Computed values

Task: estimate the PBEsol result for LaGe [Pnma] (remark: without LO-TO splitting).
Answer: top zone-centre optical mode 176 cm^-1

Q: What does r2SCAN give for Ba3 Cu2 O5 Sc2 Te2 [I4/mmm, no. 139]?
A: The electron effective mass is 0.35 m_e.

Task: estimate the HSE06+BSE result for lithium niobate-type MgTiO3 (uniaxial [11-20] strain of +2%, laterally clamped).
Answer: binding energy of the lowest Q = 0 exciton 0.919 eV, lowest dipole-allowed exciton energy 4.384 eV and index of refraction at 589 nm (excitons included) 2.297
Experimentally, unstrained MgTiO3 (geikielite (hexagonal), R-3) has a refractive index of 2.19 (mean index).

Q: What does r2SCAN give for stannite-type Cu2HgSnTe4 (sheared by +2.25% between the [110] and [001] axes)?
A: The strain energy per atom is 1.340 meV/atom and the shear stress is 0.628 GPa.

Task: estimate the r2SCAN result for Fr1 Se2 Y1 [R-3m, no. 166].
Answer: calculated minimum direct band gap 2.633 eV

Task: estimate the HSE06 result for In2 N4 Sc1 Y1 [P4mm, no. 99] (uniaxially strained by -2% along [001]).
Answer: calculated bandgap 1.53 eV

Q: What does PET-MAD-S 1.6 (machine-learned potential) give for Mg3 S2 Se1 Te3 Zn3 [Cm, no. 8]?
A: The formation energy is -1.00 eV/atom.

Q: What does HSE06 give for Ga1 O4 P1 [I-4, no. 82] (uniaxially strained by +0.5% along [110])?
A: The calculated minimum direct band gap is 7.029 eV, the strain energy per atom is -0.036 meV/atom and the uniaxial stress (tension positive) is 0.186 GPa.
Experimentally, unstrained Ga1 O4 P1 (P3121) has a band gap of 7.1 eV.